How well do first-principles methods describe C6H11AuCl2S3 (P212121)?

### Volume
| source | value | notes |
|---|---|---|
| PET-OMat-S+D3(BJ) (machine-learned potential) | 12.07 Å³/atom | calculated |
| rVV10 | 12.15 Å³/atom | calculated |
| HSE06+D3 | 12.58 Å³/atom | calculated |
| r2SCAN+D3(BJ)-ATM | 12.2 Å³/atom | calculated |
| optB88-vdW | 12.29 Å³/atom | calculated |
| measured | 12.50 Å³/atom | 173 K, diffraction |